Calculated properties

Q: What does HSE06+D3(BJ) give for BiSb$_{3}$S$_{4}$Te$_{2}$ in Pm, No. 6?
A: The isotropic shear modulus μ (Hill approximation) is 21.94 GPa, the E$_{Hill}$ is 54.66 GPa, the largest normal-mode wavenumber at the simulation cell's Brillouin-zone center is 291.5 1/cm and the Poisson's ratio (Hill) is 0.245.

Q: What does DFT-r2SCAN give for coesite (SiO2) in C2/c (+0.5% biaxial strain in the (010) plane)?
A: The lowest optical-branch frequency at the BZ center (negative for an imaginary mode) is 76.90 1/cm, the average high-frequency dielectric constant is 2.533 and the direction-averaged n(0) is 1.591.
Experimentally, unstrained SiO2 (coesite, monoclinic, C2/c) has a refractive index of 1.599 (at 589 nm). Experimentally, unstrained SiO2 (phase not stated) has an electronic permittivity of 2.3 (square of refractive index).

Q: What does PET-OMAD-S (machine-learned potential) give for Y$_{2}$PtCu in Amm2, No. 38?
A: The bulk modulus K is 87 GPa.

Q: What does DFT-HSE06 give for GaAlSc6Si4 in C2/m, #12?
A: The electronic DOS in a window of about ±0.4 eV centered on the Fermi energy is 0.404 states/eV per atom, the largest normal-mode wavenumber at the simulation cell's Brillouin-zone center is 393.7 1/cm and the ΔE$_{mix}$ vs. Immm Sc$_{3}$AlSi$_{2}$ and Immm Sc$_{3}$GaSi$_{2}$ is -0.037 meV/atom.

Task: estimate the HSEsol result for BaSr$_{3}$Mg$_{4}$ in Im$\bar{3}$m, No. 229.
Answer: aggregate compressional wave velocity V$_{P}$ 3.746 km/s, transverse wave speed c$_{T}$ in a polycrystalline solid 2.270 km/s and Debye temperature from elastic constants 223.6 K

Q: What does DFT-HSE06 give for Mn$_{2}$AgAl$_{3}$ in P4/mmm, No. 123?
A: The total magnetic moment per atom is 1.17 Bohr magnetons per atom.

Q: What does DFT-PBEsol give for Hg$_{2}$Mg$_{3}$S$_{5}$ in R3m, No. 160 (remark: without LO-TO splitting)?
A: The highest optical phonon frequency at Γ is 379 1/cm.

Q: What does DFT (LDA) give for tungsten monohydride (WH) in P6$_{3}$/mmc, No. 194?
A: The V/N is 8.6 Å³/atom.

Task: estimate the DFT-HSE06 result for W$_{2}$TaAl$_{3}$ in Cmmm, No. 65.
Answer: Debye temperature from elastic constants 367.0 K

Q: What does DFT-r2SCAN give for GaAlPSb in Pmm2, No. 25?
A: The average electron effective mass is 0.16 m₀.

Task: estimate the PET-MAD-S 1.6 (machine-learned potential) result for BaPdAlGa in R3m.
Answer: bulk modulus K 59 GPa

Q: What does PET-OMat-S (machine-learned potential) give for KLiMg$_{2}$Bi$_{2}$ in P4mm, No. 99?
A: The bulk modulus K is 15 GPa.

Task: estimate the DFT-r2SCAN result for SrCa$_{3}$N$_{2}$F$_{2}$ in R$\bar{3}$m, No. 166.
Answer: ρ 3.481 g/cc, mean nearest-neighbour distance 2.462 Å, unit-cell parameter a 7.200 Å, unit-cell edge length c 17.46 Å, mean separation ⟨d⟩ between strontium and its 6 closest neighbors 2.537 Å and mean separation ⟨d⟩ between calcium and its 6 closest neighbors 2.545 Å

Q: What does PBEsol+SOC give for CoFI in P2$_{1}$/m, No. 11?
A: The total magnetic moment per atom is 0.98 Bohr magnetons per atom.

Q: What does DFT-r2SCAN give for CoPtF6 in R-3 (+1.6% biaxial strain in the (10-10) plane)?
A: The lowest optical-branch frequency at the BZ center (negative for an imaginary mode) is 138.1 1/cm.

Task: estimate the DFT-HSE06 result for Ti$_{2}$In in Cmcm, No. 63 (-1.5% biaxial strain in the (001) plane).
Answer: electronic DOS in a window of about ±0.2 eV centered on the Fermi energy 0.478 states/eV per atom, E$_{strained}$ − E$_{unstrained}$ 7.442 meV/atom and half-trace of the in-plane stress tensor (compression negative) -4.550 GPa

Q: What does DFT-HSE06 give for Ge$_{3}$Si$_{5}$ in R3m, No. 160 (-1.6% uniaxial strain along [0001]) (remark: without LO-TO splitting)?
A: The highest optical phonon frequency at Γ is 506 1/cm.

Task: estimate the DFT-r2SCAN result for CdHgZn$_{2}$Se$_{3}$Te in P1, No. 1.
Answer: enthalpy of formation -0.61 eV atom⁻¹

Q: What does vdW-DF2 give for rubidium hexafluororuthenate(V) (RbRuF$_{6}$) in R$\bar{3}$m, No. 166?
A: The enthalpy of formation is -2.43 eV atom⁻¹.

Task: estimate the DFT (LDA) result for sanmartinite (zinc tungsten oxide) (+1.2% uniaxial strain along [001]).
Answer: V/N 10.7 Å³/atom
Measurements on unstrained ZnWO4 (P2/c) find a volume of 11.07 Å³/atom (293 K, diffraction).

Q: What does DFT-r2SCAN give for LaAgSeTe in R$\bar{3}$m, No. 166?
A: The unit-cell parameter a is 4.805 Å, the unit-cell edge length c is 35.72 Å, the ρ is 6.325 g/cc and the mean nearest-neighbour distance is 2.908 Å.

Task: estimate the DFT-PBEsol result for Cd2PtAg in Pmmm.
Answer: enthalpy of formation -0.20 eV atom⁻¹

Task: estimate the DFT-PBEsol result for Ba$_{3}$GeSe$_{5}$ in I4/mcm, No. 140.
Answer: Debye temperature from elastic constants 209.2 K

Q: What does DFT-PBEsol give for NiCuTe in F$\bar{4}$3m, No. 216?
A: The electronic DOS in a window of about ±0.2 eV centered on the Fermi energy is 0.505 states/eV per atom, the average electron speed at the Fermi level is 6.089 10⁵ m/s, the isotropic shear modulus μ (Hill approximation) is 22.66 GPa, the E$_{Hill}$ is 63.95 GPa, the stiffness matrix element C11 is 141.2 GPa and the stiffness matrix element C12 is 108.7 GPa.

Q: What does PET-OMat-S (machine-learned potential) give for HgZn$_{2}$CdSSe$_{3}$ in Cm, No. 8 (-0.75% biaxial strain in the (001) plane) (remark: without LO-TO splitting)?
A: The highest optical phonon frequency at Γ is 258 1/cm.

Q: What does rSCAN give for Mg6La4CuAg in Fmm2 (remark: doubtful: it includes the strain energy of another functional's geometry)?
A: The enthalpy of formation is -0.11 eV atom⁻¹.

Q: What does DFT-HSE06 give for VTiSiC$_{3}$ in P3m1, No. 156 (at 3 GPa) (remark: without LO-TO splitting)?
A: The highest optical phonon frequency at Γ is 824 1/cm.

Task: estimate the DFT-HSE06 result for KRb2F3 in I4/mmm, #139.
Answer: enthalpy of formation -2.48 eV atom⁻¹

Q: What does DFT-r2SCAN give for Mg2Zn3S2SeTe2 in Cm?
A: The average high-frequency dielectric constant is 5.713 and the direction-averaged n(0) is 2.390.

Task: estimate the DFT-PBEsol result for HfNbN$_{2}$ in Pmmn, No. 59.
Answer: enthalpy of formation -1.53 eV atom⁻¹

Task: estimate the SevenNet-l3i5 (machine-learned potential) result for Rb$_{2}$KTeH in P4/mmm, No. 123.
Answer: V/N 36.0 Å³/atom

Task: estimate the DFT-r2SCAN result for Sc$_{2}$RuNi in Fm$\bar{3}$m, No. 225.
Answer: ρ 6.518 g/cc, mean nearest-neighbour distance 2.744 Å, unit-cell parameter a 6.337 Å and mean bond length between the Ni site and its 8 nearest neighbours 2.744 Å